DFT results

DFT (r2SCAN) run on Ru, under uniaxial strain of -1% in the [1-100] direction (remark: without LO-TO splitting) finished: highest phonon wavenumber at q = 0 (without LO–TO splitting) = 257 cm⁻¹
DFT (PBEsol) run on tetragonal NiLaGe [I4_1md, no. 109] (remark: without LO-TO splitting) finished: highest phonon wavenumber at q = 0 (without LO–TO splitting) = 248 cm⁻¹
DFT (PBEsol) run on CdZnSe2 [P-4m2] (remark: without LO-TO splitting) finished: highest phonon wavenumber at q = 0 (without LO–TO splitting) = 203 cm⁻¹
DFT (PBEsol) run on triclinic AgTiF6 [P-1, no. 2] (remark: without LO-TO splitting) finished: highest phonon wavenumber at q = 0 (without LO–TO splitting) = 618 cm⁻¹
DFT (r2SCAN) run on tetragonal TiZnN2 [I-42d, no. 122] (remark: doubtful: two programs disagree under PBEsol; without LO-TO splitting) finished: highest phonon wavenumber at q = 0 (without LO–TO splitting) = 771 cm⁻¹
HSE06+D3(BJ) run on trigonal Pt2SnSe6 [P-3m1, no. 164] (remark: without LO-TO splitting) finished: highest phonon wavenumber at q = 0 (without LO–TO splitting) = 268 cm⁻¹
DFT (r2SCAN) run on tetragonal Sn2ZnCdAs4 [I-4, no. 82], external pressure of 1.5 GPa (remark: without LO-TO splitting) finished: highest phonon wavenumber at q = 0 (without LO–TO splitting) = 240 cm⁻¹
PET-OMAD-S (machine-learned potential) run on monoclinic ZnHg2Cd2Se5 [Cm, no. 8], (001) biaxial strain, ε = -1.5% (remark: without LO-TO splitting) finished: highest phonon wavenumber at q = 0 (without LO–TO splitting) = 211 cm⁻¹
BEEF-vdW run on Cd2Zn2STe2Se [Pm] (remark: without LO-TO splitting) finished: highest phonon wavenumber at q = 0 (without LO–TO splitting) = 243 cm⁻¹
MACE-MPA-0 (machine-learned potential) run on tetragonal Al4Cu4Mo3V [I4mm, no. 107], external pressure of 4 GPa (remark: without LO-TO splitting) finished: highest phonon wavenumber at q = 0 (without LO–TO splitting) = 311 cm⁻¹
PET-MAD-S 1.6 (machine-learned potential) run on tetragonal VLi2NaO4 [I-42m, no. 121] (remark: without LO-TO splitting) finished: highest phonon wavenumber at q = 0 (without LO–TO splitting) = 827 cm⁻¹
DFT (r2SCAN) run on rhombohedral CdSiO3 [R-3, no. 148] (remark: without LO-TO splitting) finished: highest phonon wavenumber at q = 0 (without LO–TO splitting) = 788 cm⁻¹
hybrid DFT (HSE06) run on tetragonal ZnHg2CdTe4 [P-4m2, no. 115], (110) biaxial strain, ε = -1% (remark: without LO-TO splitting) finished: highest phonon wavenumber at q = 0 (without LO–TO splitting) = 174 cm⁻¹
hybrid DFT (HSE06) run on rhombohedral Zr3C2 [R-3c, no. 167] (remark: without LO-TO splitting) finished: highest phonon wavenumber at q = 0 (without LO–TO splitting) = 585 cm⁻¹
HSE06+D3(BJ) run on 2H-NbS2 [P6_3/mmc, no. 194], +4.5% shear, axes [1-100] and [0001] (remark: without LO-TO splitting) finished: highest phonon wavenumber at q = 0 (without LO–TO splitting) = 442 cm⁻¹ [experiment: unstrained NbS2 (3-layer polytype, R3m): highest zone-centre phonon 450 cm⁻¹ (Raman spectroscopy)]
DFT (r2SCAN) run on cubic TiGe [P2_13, no. 198] (remark: without LO-TO splitting) finished: highest phonon wavenumber at q = 0 (without LO–TO splitting) = 297 cm⁻¹
DFT (PBEsol) run on hexagonal CSi3 [P-6m2, no. 187], (0001) biaxial strain, ε = +0.75% (remark: without LO-TO splitting) finished: highest phonon wavenumber at q = 0 (without LO–TO splitting) = 744 cm⁻¹
r²SCAN+D3(BJ) run on trigonal BeTe [P-3m1, no. 164] (remark: without LO-TO splitting) finished: highest phonon wavenumber at q = 0 (without LO–TO splitting) = 480 cm⁻¹ [experiment: BeTe (F-43m): highest zone-centre phonon 461 cm⁻¹ (film, Raman scattering)]
DFT (PBEsol) run on hexagonal HfNbCAl [P6_3mc, no. 186] (remark: without LO-TO splitting) finished: highest phonon wavenumber at q = 0 (without LO–TO splitting) = 633 cm⁻¹
DFT (PBEsol) run on tetragonal ZnHg2Pb2S5 [I-4m2, no. 119] (remark: without LO-TO splitting) finished: highest phonon wavenumber at q = 0 (without LO–TO splitting) = 275 cm⁻¹
DFT (r2SCAN) run on PtPd3 [R-3m] (remark: without LO-TO splitting) finished: highest phonon wavenumber at q = 0 (without LO–TO splitting) = 218 cm⁻¹
DFT (PBEsol) run on KBiS2 [P-3m1] (remark: without LO-TO splitting) finished: highest phonon wavenumber at q = 0 (without LO–TO splitting) = 252 cm⁻¹
hybrid DFT (HSE06) run on HfCu3 [Pm-3m] (remark: without LO-TO splitting) finished: highest phonon wavenumber at q = 0 (without LO–TO splitting) = 162 cm⁻¹
PET-MAD-S 1.6 (machine-learned potential) run on orthorhombic CuGe2Sb3 [Imm2, no. 44] (remark: without LO-TO splitting) finished: highest phonon wavenumber at q = 0 (without LO–TO splitting) = 218 cm⁻¹
rev-vdW-DF2 run on PbSTe [P63mc], on the lattice of SnSTe (remark: without LO-TO splitting) finished: highest phonon wavenumber at q = 0 (without LO–TO splitting) = 197 cm⁻¹
DFT (r2SCAN) run on orthorhombic ZnCdMg2Te2Se2 [Pmm2, no. 25] (remark: without LO-TO splitting) finished: highest phonon wavenumber at q = 0 (without LO–TO splitting) = 274 cm⁻¹
hybrid DFT (HSE06) run on monoclinic Al2PdCuTa2 [C2/m, no. 12] (remark: without LO-TO splitting) finished: highest phonon wavenumber at q = 0 (without LO–TO splitting) = 485 cm⁻¹
SevenNet-l3i5 (machine-learned potential) run on monoclinic ordered Mg0.75Hg0.25Te [Pm, no. 6], at the lattice parameters of Cd3HgTe4 (remark: without LO-TO splitting) finished: highest phonon wavenumber at q = 0 (without LO–TO splitting) = 212 cm⁻¹
DFT (r2SCAN) run on MgYCuZn [F-43m] (remark: without LO-TO splitting) finished: highest phonon wavenumber at q = 0 (without LO–TO splitting) = 232 cm⁻¹
DFT (PBEsol) run on MgPtPdSi [F-43m] (remark: without LO-TO splitting) finished: highest phonon wavenumber at q = 0 (without LO–TO splitting) = 315 cm⁻¹
PET-OMat-S (machine-learned potential) run on orthorhombic SrO2 [Cmcm, no. 63] (remark: without LO-TO splitting) finished: highest phonon wavenumber at q = 0 (without LO–TO splitting) = 862 cm⁻¹ [experiment: SrO2 (I4/mmm): highest zone-centre phonon 865 cm⁻¹ (powder, Raman)]
DFT (PBEsol) run on rhombohedral NbScSr2O6 [R-3, no. 148] (remark: without LO-TO splitting) finished: highest phonon wavenumber at q = 0 (without LO–TO splitting) = 809 cm⁻¹